Formula  Symmetry  Case  Functional  Remark  Result  expt.
AlYF₆  Fm3̄m  +3% biaxial strain in the (001) plane  r2SCAN  -  D_calc 2.880 g/cm³; average distance from each atom to its closest neighbor 1.869 angstrom; shortest Al nearest-neighbour distance 1.793 angstrom; longest Al–X distance (X = first-shell neighbor) 1.854 angstrom; out-of-plane strain ε_⊥ for the (001) orientation -0.525 %  -
In2GeSb2Te7  P-3m1  -  r2SCAN+rVV10  -  D_calc 6.408 g/cm³; average distance from each atom to its closest neighbor 2.959 angstrom; unit cell dimension a 4.255 angstrom; unit cell dimension c 23.79 angstrom; mean In-site bond distance (CN = 6) 3.015 angstrom  -
VNb3C2N2  P4/mmm  -  r2SCAN  -  D_calc 7.541 g/cm³; average distance from each atom to its closest neighbor 2.184 angstrom; unit cell dimension a 4.368 angstrom; unit cell dimension c 4.405 angstrom; mean V-site bond distance (CN = 6) 2.190 angstrom  -
Al₄Ba  I4/mmm  -  PBEsol  -  D_calc 3.555 g/cm³; average distance from each atom to its closest neighbor 2.836 angstrom; unit cell dimension a 4.510 angstrom; unit cell dimension c 11.26 angstrom; mean Ba-site bond distance (CN = 16) 3.531 angstrom  density 3.54 g/cm³ (X-ray density), a = 4.54, c = 11.16 Å (body-centred tetragonal)
MoReB₂  Amm2  -  r2SCAN  -  D_calc 12.46 g/cm³; average distance from each atom to its closest neighbor 2.065 angstrom; unit cell dimension a 3.048 angstrom; unit-cell edge length b 3.099 angstrom; unit cell dimension c 8.574 angstrom; mean Mo-site bond distance (CN = 6) 2.295 angstrom  -
antifluorite Na₂O  -  -  r2SCAN  -  D_calc 2.498 g/cm³; average distance from each atom to its closest neighbor 2.374 angstrom; unit cell dimension a 5.483 angstrom; mean Na-site bond distance (CN = 4) 2.374 angstrom  density 2.36 g/cm³, a = 5.55 Å (295 K)
WCu4  R-3m  -  r2SCAN  -  D_calc 11.45 g/cm³; average distance from each atom to its closest neighbor 2.543 angstrom; unit cell dimension a 2.644 angstrom; unit cell dimension c 31.48 angstrom; mean Cu-site bond distance (CN = 12) 2.606 angstrom  -
Ir₄YSc  F4̄3m  -  r2SCAN  -  D_calc 14.49 g/cm³; average distance from each atom to its closest neighbor 2.782 angstrom; unit cell dimension a 7.452 angstrom; mean Sc-site bond distance (CN = 16) 3.123 angstrom  -
CdPd₃  Pm3̄m  -  r2SCAN  -  D_calc 11.31 g/cm³; average distance from each atom to its closest neighbor 2.819 angstrom; unit cell dimension a 3.987 angstrom; mean Cd-site bond distance (CN = 12) 2.819 angstrom  -
CsLuSSe  R3m  -  r2SCAN  -  D_calc 5.866 g/cm³; average distance from each atom to its closest neighbor 2.947 angstrom; unit cell dimension a 4.073 angstrom; unit cell dimension c 24.76 angstrom; mean Lu-site bond distance (CN = 6) 2.785 angstrom  -
PdNiTi₄  Cmmm  -  r2SCAN  -  D_calc 6.477 g/cm³; average distance from each atom to its closest neighbor 2.673 angstrom; unit cell dimension a 4.317 angstrom; unit-cell edge length b 9.822 angstrom; unit cell dimension c 4.312 angstrom; mean Ni-site bond distance (CN = 12) 2.800 angstrom  -
ordered HgS₀.₈Te₀.₂  I4̄m2  -  PBEsol  -  D_calc 7.729 g/cm³; average distance from each atom to its closest neighbor 2.579 angstrom; unit cell dimension a 4.260 angstrom; unit cell dimension c 29.81 angstrom; mean Hg-site bond distance (CN = 4) 2.602 angstrom  -
InBNAs  Amm2  -  r2SCAN+D3(BJ)  -  D_calc 4.611 g/cm³; average distance from each atom to its closest neighbor 1.725 angstrom; unit cell dimension a 3.476 angstrom; unit-cell edge length b 4.226 angstrom; unit cell dimension c 10.52 angstrom; mean In-site bond distance (CN = 2) 2.101 angstrom  -
Ni₄Ru₂PtIrSi₄  I4mm  -  r2SCAN  doubtful: the cells may be in different spin or electronic states, so their differences needn't come from the stated change  D_calc 10.55 g/cm³; average distance from each atom to its closest neighbor 2.327 angstrom  -
InLuO₃  P2₁/m  -  r2SCAN  -  D_calc 7.410 g/cm³; average distance from each atom to its closest neighbor 2.123 angstrom; unit cell dimension a 5.505 angstrom; unit-cell edge length b 3.484 angstrom; unit cell dimension c 8.057 angstrom; conventional unit cell angle β 101.6 °  InLuO3 (P63cm): density 8.3 g/cm³
Mn2InP2  Cmmm  -  PBEsol  not the ground state  D_calc 5.801 g/cm³; average distance from each atom to its closest neighbor 2.430 angstrom; unit cell dimension a 3.760 angstrom; unit-cell edge length b 15.81 angstrom; unit cell dimension c 2.761 angstrom; mean P-site bond distance (CN = 2) 2.347 angstrom  -
Mn₂SrBa₂O₈  R3̄m  -  HSE06  -  D_calc 5.071 g/cm³; average distance from each atom to its closest neighbor 1.877 angstrom; unit cell dimension a 5.686 angstrom; unit cell dimension c 21.06 angstrom; mean bond length at the Ba site for 6-fold coordination 2.816 angstrom; mean bond length at the Sr site for 6-fold coordination 2.654 angstrom  -
SiCl₃Br  Pmn2₁  -  r2SCAN+D3(BJ)  -  D_calc 2.370 g/cm³; average distance from each atom to its closest neighbor 2.056 angstrom; unit cell dimension a 7.672 angstrom; unit-cell edge length b 6.440 angstrom; unit cell dimension c 6.080 angstrom; mean Si-site bond distance (CN = 4) 2.064 angstrom  -
ordered Al₁.₅Ga₀.₅SSe₂  Cm  -  r2SCAN  -  D_calc 3.212 g/cm³; unit cell dimension a 13.23 angstrom; unit-cell edge length b 6.980 angstrom; unit cell dimension c 6.997 angstrom; conventional unit cell angle β 121.9 °; mean bond length at the Ga site for 4-fold coordination 2.398 angstrom  -
ordered Sr₀.₅Ca₀.₅SO₄  R3̄  -  r2SCAN  -  D_calc 3.439 g/cm³; average distance from each atom to its closest neighbor 1.663 angstrom; unit cell dimension a 4.957 angstrom; unit cell dimension c 21.77 angstrom; mean Ca-site bond distance (CN = 6) 2.371 angstrom  -
Al₂CuTa₃  Pm  -  PBEsol  -  D_calc 11.31 g/cm³; average distance from each atom to its closest neighbor 2.722 angstrom; unit cell dimension a 4.910 angstrom; unit-cell edge length b 2.874 angstrom; unit cell dimension c 6.876 angstrom; conventional unit cell angle β 92.21 °  -
MgZnTe2  P-4m2  -  HSE06  -  D_calc 4.571 g/cm³; average distance from each atom to its closest neighbor 2.718 angstrom; unit cell dimension a 4.444 angstrom; unit cell dimension c 12.69 angstrom; mean Mg-site bond distance (CN = 4) 2.781 angstrom  -
Cd2ScPd2  C2/m  -  r2SCAN  -  D_calc 8.966 g/cm³; average distance from each atom to its closest neighbor 2.779 angstrom; unit cell dimension a 7.797 angstrom; unit-cell edge length b 4.704 angstrom; unit cell dimension c 5.400 angstrom; conventional unit cell angle β 115.5 °  -
ordered CSi₀.₅Ge₁.₅  Imm2  -  r2SCAN  -  D_calc 4.861 g/cm³; average distance from each atom to its closest neighbor 2.070 angstrom; unit cell dimension a 3.216 angstrom; unit-cell edge length b 3.751 angstrom; unit cell dimension c 15.29 angstrom; mean C-site bond distance (CN = 4) 1.980 angstrom  -